According to PET-OMat-S (machine-learned potential), orthorhombic Hf3WSi8 (Amm2) (remark: without LO-TO splitting) has a highest zone-center phonon of 428 cm-1. According to PET-OMat-S (machine-learned potential), cubic Sc3LuN (Pm-3m) (remark: without LO-TO splitting) has a highest zone-center phonon of 282 cm-1. At the PET-OMAD-S (machine-learned potential) level, AuZnH2 (P4/mmm) (remark: doubtful: it relaxed to a cell whose proportions differ from the given one's by over 8%; without LO-TO splitting) shows a highest zone-center phonon of 2233 cm-1. At the r2SCAN meta-GGA level, tetragonal GaBP2 (P-4m2) (remark: without LO-TO splitting) shows a highest zone-center phonon of 682 cm-1. At the PET-OMat-S (machine-learned potential) level, rhombohedral CoPt2Ni (R-3m) (remark: without LO-TO splitting) shows a highest zone-center phonon of 240 cm-1. Experimentally, MgF2 (rutile, P42/mnm) has a highest zone-centre phonon of 511.2 cm⁻¹ (single crystal, 300 K, Raman spectroscopy). According to DFT (PBE), fluorite MgF2 (remark: without LO-TO splitting) has a highest zone-center phonon of 385 cm-1. According to PET-MAD-S 1.6 (machine-learned potential), CaZrSb2Si2 (Imm2) (remark: without LO-TO splitting) has a highest zone-center phonon of 314 cm-1. When unstrained SiC (3-layer polytype, F-43m) is measured, the highest zone-centre phonon is 795 cm⁻¹ (Raman). At the DFT (PBE) level, 4H-SiC (P63mc) (-0.8% biaxial strain in the (0001) plane) (remark: without LO-TO splitting) shows a highest zone-center phonon of 902 cm-1. At the AM05 level, tetragonal SnBr2 (P4_2/mnm) (remark: without LO-TO splitting) shows a highest zone-center phonon of 144 cm-1. According to PET-MAD-S 1.6 (machine-learned potential), OsGe (P213) (on the lattice of OsSi) (remark: without LO-TO splitting) has a highest zone-center phonon of 334 cm-1. According to MACE-MPA-0 (machine-learned potential), MgCd2Zn2O5 (R3m) (remark: without LO-TO splitting) has a highest zone-center phonon of 556 cm-1. As measured, unstrained Si (Fd-3m) has a highest zone-centre phonon of 520 cm⁻¹ (Raman scattering). According to DFT (PBEsol), Si-II (-1.2% uniaxial strain parallel to [110]) (remark: without LO-TO splitting) has a highest zone-center phonon of 353 cm-1. According to MACE-MPA-0 (machine-learned potential), monoclinic BaAl2RuO6 (P2_1/m) (remark: without LO-TO splitting) has a highest zone-center phonon of 913 cm-1. At the MACE-MPA-0 (machine-learned potential) level, orthorhombic Ge2CSe6 (C222) (remark: doubtful: it relaxed to a cell whose proportions differ from the given one's by over 8%; without LO-TO splitting) shows a highest zone-center phonon of 398 cm-1. In experiments on unstrained TiO2 (anatase, I41/amd), the highest zone-centre phonon is 639 cm⁻¹ (powder, Raman). According to rev-vdW-DF2, anatase TiO2 (I41/amd) (-0.75% uniaxial strain along [001]) (remark: without LO-TO splitting) has a highest zone-center phonon of 629 cm-1. At the MACE-MPA-0 (machine-learned potential) level, trigonal MgCd2Zn3O6 (P3m1) (remark: without LO-TO splitting) shows a highest zone-center phonon of 557 cm-1. According to DFT (PBEsol), LiYSeTe (P3m1) (remark: without LO-TO splitting) has a highest zone-center phonon of 335 cm-1. When RbCl (Fm-3m) is measured, the highest zone-centre phonon is 118 cm⁻¹ (film, far-infrared transmission). At the DFT-LDA level, rock-salt RbCl (at the lattice parameters of KCl) (remark: without LO-TO splitting) shows a highest zone-center phonon of 187 cm-1. According to DFT (PBEsol), tetragonal Mg2ZnO3 (I4/mmm) (+1.5% [001]/[110] shear strain) (remark: without LO-TO splitting) has a highest zone-center phonon of 558 cm-1. At the rigid-ion Morse (force field) level, rhombohedral ordered ZnZr0.5Ti0.5O3 (R3) (remark: without LO-TO splitting) shows a highest zone-center phonon of 796 cm-1. According to DFT (PBEsol), zinc-blende Sn0.5Ge0.5 (under an applied pressure of 3 GPa) (remark: without LO-TO splitting) has a highest zone-center phonon of 243 cm-1. According to DFT (PBE), monoclinic YGaAlN3 (Cm) (-1.5% uniaxial strain parallel to [100]) (remark: without LO-TO splitting) has a highest zone-center phonon of 706 cm-1. At the DFT-LDA level, Ga4TeSe2S (R3m) (remark: without LO-TO splitting) shows a highest zone-center phonon of 322 cm-1. According to DFT (PBE), orthorhombic Na2PtO2 (Immm) (+0.5% uniaxial strain parallel to [001]) (remark: without LO-TO splitting) has a highest zone-center phonon of 527 cm-1. According to SevenNet-0 (machine-learned potential), CaF2-type CoSi2 (biaxially strained by -2% in the (001) plane) (remark: without LO-TO splitting) has a highest zone-center phonon of 331 cm-1. At the GFN1-xTB (tight binding) level, monoclinic HfV3C4 (C2/m) (remark: without LO-TO splitting) shows a highest zone-center phonon of 583 cm-1. According to r2SCAN meta-GGA, Zr2N2O (P21/m) (+3% biaxial strain in the (001) plane) (remark: without LO-TO splitting) has a highest zone-center phonon of 671 cm-1. At the DFT (PBE) level, cubic Cu3HgC (Pm-3m) (biaxially strained by -1.2% in the (001) plane) (remark: without LO-TO splitting) shows a highest zone-center phonon of 590 cm-1. At the PBE+D4 level, trigonal ordered CdS0.5Se0.5 (P3m1) (remark: without LO-TO splitting) shows a highest zone-center phonon of 262 cm-1. At the DFT (PBE) level, HgF2 (Fm-3m) (remark: without LO-TO splitting) shows a highest zone-center phonon of 217 cm-1. According to PBE+U, Mg2CdZnO4 (P3m1) (remark: without LO-TO splitting) has a highest zone-center phonon of 603 cm-1. At the PET-OMat-S (machine-learned potential) level, tetragonal ordered NaAlSi0.5Sn0.5 (P4mm) (remark: without LO-TO splitting) shows a highest zone-center phonon of 323 cm-1.